Calculated properties

Q: What does r²SCAN give for hexagonal Co4 Cu1 Y1 [P6̄m2]?
A: The largest site-resolved magnetic moment is 1.78 μB, the magnetic polarization J is 0.83 T, the magnitude of the spin polarization at the Fermi level is 65 % and the energy of the lowest non-ferromagnetic order relative to the ferromagnetic state is 59 meV per magnetic atom.

Task: estimate the r²SCAN result for CsBiAlF7 [P3].
Answer: cell volume per atom 18 Å³ per atom

Task: estimate the r²SCAN result for triclinic Fe4 K13 O17 [P1̄].
Answer: largest site-resolved magnetic moment 2.06 μB, magnetic polarization J 0.22 T and energy of the lowest non-ferromagnetic order relative to the ferromagnetic state 1 meV per magnetic atom

Task: estimate the r²SCAN result for YOs2C2 [P-3m1].
Answer: bulk modulus B 232 GPa

Task: estimate the an optimally tuned hybrid with spin-orbit coupling result for vacancy-ordered double perovskite Rb₂PdBr₆.
Answer: calculated E_g 2.4 eV

Task: estimate the r²SCAN result for hexagonal Lu1 Sn1 Zn1 [P6₃/mmc].
Answer: cell volume per atom 22 Å³ per atom

Q: What does r²SCAN give for tetragonal Mn1 Si3 U1 [I4mm]?
A: The ρ_calc is 7.79 g/cc, the atomization energy per atom is 4.85 eV atom⁻¹ and the density of states at the Fermi level is 0.702 per eV per atom.

Task: estimate the r²SCAN result for inverse trirutile Cr₂WO₆.
Answer: shear modulus μ 114 GPa and elastic modulus 295 GPa

Task: estimate the r²SCAN result for tetragonal Lu1 Na1 O2 [I4₁/amd].
Answer: cell volume per atom 13 Å³ per atom

As measured, Li2ZnGeSe4 (Pc) has a band gap of 2.5 eV (powder, diffuse reflectance).
Task: estimate the HSE06 result for wurtz-kesterite Li₂ZnGeSe₄.
Answer: calculated minimum vertical gap between the valence and conduction bands 2.99 eV

Task: estimate the r²SCAN+rVV10 result for triclinic Cr1 O3 V1 [P1].
Answer: ρ_calc 5.16 g/cc

Q: What does r²SCAN+U give for NaTi2VO6 [C2/m]?
A: The net magnetization is 0.0 μB per atom.

Q: What does r²SCAN+rVV10 give for cubic I1 Na6 O1 Sb1 [F4̄3m]?
A: The cell volume per atom is 25 Å³ per atom.

Task: estimate the r²SCAN+U result for Ca2FeRhO6 [P21/c] (remark: the magnetic order is undecided).
Answer: net magnetization 0.0 μB per atom

Q: What does r²SCAN+rVV10 with independent particles and HSE06's gap, where absorption reaches 1 per μm give for matlockite-type BiOI (gap: HSE06, wavelength: 589, thickness: 500) (remark: by direct transitions alone, 0.52 eV above the indirect gap)?
A: The optical absorption edge taken at α = 1 μm⁻¹ is 2.85 eV.

Task: estimate the r²SCAN result for triclinic Fe3 Li3 O12 Sb2 [P1] (remark: the magnetic order is undecided).
Answer: net magnetization 0.1 μB per atom

Task: estimate the r²SCAN+rVV10 result for CuNbS3 [Pnma].
Answer: cell volume per atom 19 Å³ per atom

Task: estimate the r²SCAN result for orthorhombic Hf1 Ir7 Re1 Sc1 [Amm2].
Answer: bulk modulus B 287 GPa

Task: estimate the r²SCAN+U result for triclinic Cr1 Mn3 O8 [P1].
Answer: ρ_calc 4.73 g/cc and ΔE vs. competing phases 29 meV atom⁻¹

Task: estimate the HSE06 result for K2TiO3 [Cmcm].
Answer: calculated E_g 5.3 eV

Q: What does r²SCAN+U+rVV10 give for tetragonal Cr1 Nb2 O6 [P4₂/mnm]?
A: The ρ_calc is 5.55 g/cc and the ΔE vs. competing phases is 4 meV atom⁻¹.

Q: What does r²SCAN give for hexagonal Ce1 P1 Pd1 [P6₃/mmc]?
A: The E_form is -1.4 eV atom⁻¹.

In the lab, Cs2SnI2Cl2 (I4/mmm) shows an optical gap of 2.62 eV.
Task: estimate the DD-RSH-CAM with spin-orbit coupling result for Ruddlesden–Popper Cs₂SnI₂Cl₂.
Answer: calculated E_g 2.6 eV

Task: estimate the r²SCAN+U result for Ni4Mn5F18 [P321].
Answer: E_form -2.6 eV atom⁻¹

Task: estimate the HSE06 result for CsAgO [I4/mmm].
Answer: calculated E_g 2.8 eV

Task: estimate the r²SCAN+rVV10 result for rhombohedral Au4 Cs1 Sb2 [R3̄m].
Answer: cell volume per atom 26 Å³ per atom

Task: estimate the r²SCAN result for Pb(OH)2 [Fdd2].
Answer: net magnetization 0.0 μB per atom

Q: What does r²SCAN give for orthorhombic Co1 Sb1 Te1 [Pmn2₁]?
A: The cell volume per atom is 21 Å³ per atom.

Task: estimate the r²SCAN result for orthorhombic Gd1 La1 Rh1 Te3 [Cmcm].
Answer: E_form -1.4 eV atom⁻¹

Q: What does GGA-PBE give for ThMnSi3 [I4mm]?
A: The ρ_calc is 7.22 g/cc, the ΔE vs. competing phases is 19 meV atom⁻¹, the atomization energy per atom is 5.32 eV atom⁻¹ and the density of states at the Fermi level is 0.64 per eV per atom.

Task: estimate the r²SCAN+D4 result for triclinic B1 F5 H3 P1 [P1].
Answer: net magnetization 0.0 μB per atom

Q: What does r²SCAN+rVV10 give for triclinic Br12 Gd2 Na3 Rb3 [P1]?
A: The gravimetric capacity from sodium released in the initial oxidation step is 50 mAh/g and the theoretical Na capacity of the first reduction plateau is 17 mAh/g.